First-principles data

| Formula | Space group | Case | experimental value | Functional | Remark | Result |
|---|---|---|---|---|---|---|
| S | #152 | - | S (Fddd): Young's modulus = 19.5 GPa; S (orthorhombic, Fddd): shear modulus = 5.3 GPa (single crystal, 298 K, isotropic average) | DFT-LDA | doubtful: it relaxed to a cell whose proportions differ from the given one's by over 8% | Hill-averaged shear modulus G_H 16.80 GPa; Hill Young's modulus E_H 43.06 GPa; elastic constant C11 34.21 GPa; elastic constant C12 14.56 GPa; elastic constant C13 35.14 GPa; elastic constant C33 145.0 GPa |
| V3Co2NiSi3 | P3m1 | - | - | GGA-PBE | - | DOS within ~0.2 eV of E_F 0.534 states/eV per atom; degree of spin polarisation around E_F 20.26 %; maximum local spin moment 0.379 Bohr magnetons |
| rutile WO₂ | - | on the lattice of IrO2 | - | r²SCAN | - | DOS within ~0.2 eV of E_F 0.875 states/eV per atom; elastic constant C11 223.9 GPa; elastic constant C12 468.1 GPa; elastic constant C13 402.5 GPa; elastic constant C33 295.8 GPa; elastic constant C44 3.59 GPa |
| Co₂PtNi | #65 | - | - | PET-OMat-S (machine-learned potential) | - | volume per atom 12.3 Å3/atom |
| PdAu | #166 | - | - | r²SCAN | - | unit cell dimension a 2.852 Å; cell parameter along the c axis 13.83 Å; theoretical density 15.52 g cm⁻³; average nearest-neighbor distance 2.832 Å |
| MgCdZn₂O₄ | #8 | +3% uniaxial strain along [010] | - | GGA-PBEsol | - | calculated VBM–CBM gap 0.85 eV |
| Hf3TaS3Se5 | - | sheet | - | revPBE | - | E_vac − E_F 4.93 eV |
| InAlPAs | #156 | - | - | GGA-PBEsol | - | minimum optical phonon frequency ω_min at the Γ point (imaginary modes negative) 63.82 cm⁻¹ |
| AuO₄I | #121 | - | - | PBE+D3(BJ) | doubtful | volume per atom 16.0 Å3/atom |
| ordered ZnSe₀.₅S₀.₅ | #115 | - | - | HSE | - | calculated VBM–CBM gap 2.49 eV |
| B2 NiAl | #221 | - | - | GGA-PBEsol | - | DOS within ~0.2 eV of E_F 0.413 states/eV per atom; mean carrier speed at the Fermi energy 7.029 10⁵ m/s; Drude plasma energy ħω_p averaged over directions 7.237 eV; (ρλ)_avg over directions 7.277 10⁻¹⁶ Ω m² |
| Sr₂ZrPbS₆ | #164 | at 4.5 GPa | - | PET-OMAD-S (machine-learned potential) | - | volume per atom 22.1 Å3/atom |
| Mg₂Zn₂S₃Se | #156 | - | - | GGA-PBEsol | - | heat of formation -1.03 eV atom⁻¹ |
| Lu4NiP | P4/mcc | - | - | GGA-PBE | - | unit cell dimension a 6.597 Å; cell parameter along the c axis 6.150 Å |
| Ti₇V | #187 | - | - | GGA-PBE | - | DOS within ~0.2 eV of E_F 1.331 states/eV per atom |
| GeSc₄Te₇ | #164 | - | - | HSE | - | calculated VBM–CBM gap 1.24 eV |
| Hf₃Zr₄N₇ | #12 | +2% biaxial strain in the (100) plane | - | GGA-PBE | - | volume per atom 12.2 Å3/atom |
| ordered CdS₀.₅Se₀.₅ | #115 | -3% biaxial strain in the (001) plane | - | RPBE | - | E_strain 7.952 meV/atom; ⟨σ_∥⟩ (tension positive) -1.445 GPa |
| LiInO₂ | #194 | - | - | TPSS | doubtful: it includes the strain energy of another functional's geometry | relative energy E_rel (reference: P4/mmm structure) -251.6 meV/atom |
| TeI₂ | #136 | at 2 GPa | - | DFT-LDA | - | volume per atom 39.1 Å3/atom |
| pyrochlore Cd₂Ru₂O₇ | - | - | - | SevenNet-l3i5 (machine-learned potential) | - | incompressibility 173 GPa |
| FeAl | #221 | +2.4% biaxial strain in the (001) plane, other dimensions held | unstrained FeAl (Pm-3m): ordered moment = 0 μB (for Fe) | GGA-PBE | - | DOS within ~0.2 eV of E_F 1.189 states/eV per atom; mean carrier speed at the Fermi energy 2.841 10⁵ m/s; degree of spin polarisation around E_F -77.34 %; maximum local spin moment 0.776 Bohr magnetons; E_strain 15.74 meV/atom; ⟨σ_∥⟩ (tension positive) 8.325 GPa |
| rutile-type ZrO₂ | - | -2.4% biaxial strain in the (100) plane | - | PET-OMat-S+D3(BJ) (machine-learned potential) | - | E_strain 13.29 meV/atom; ⟨σ_∥⟩ (tension positive) -6.898 GPa |
| WMo₂ReS₈ | #156 | - | - | PBE+D3(BJ) | - | unit cell dimension a 3.148 Å; cell parameter along the c axis 24.01 Å; theoretical density 6.593 g cm⁻³; average nearest-neighbor distance 2.400 Å; smallest first-neighbour distance of molybdenum 2.399 Å; longest Mo bond length in the first coordination shell 2.401 Å |
| In₂AlSb₃ | #119 | - | - | r²SCAN | - | calculated VBM–CBM gap 0.60 eV |
| MnFeNi2 | Pmmm | +1.2% shear strain between [010] and [001] | - | GGA-PBEsol | not the ground state | magnetic moment per atom 1.21 Bohr magnetons per atom |
| CdSn₂ZnO₄ | #25 | - | - | GGA-PBEsol | doubtful | directionally averaged hole effective mass (harmonic mean) 1.490 mₑ |
| Ti₃Cu₂Al₂ | #107 | - | - | EAM (force field) | without LO-TO splitting | ω_max(Γ) 277 cm⁻¹ |
| Y2HfGeO7 | Cm | at 5 GPa | - | r2SCAN+rVV10 | - | volume per atom 11.8 Å3/atom |
| PbTiSb2 | R3m | - | - | vdW-DF-cx | - | volume per atom 35.8 Å3/atom |
| Ni₂Cu₃ | #12 | - | - | r²SCAN | doubtful: the average over energy may be far from the value at the Fermi level itself, and can even change the other way | DOS within ~0.2 eV of E_F 0.753 states/eV per atom |
| NaLaZr₂O₆ | #225 | - | - | rSCAN | - | heat of formation -3.39 eV atom⁻¹ |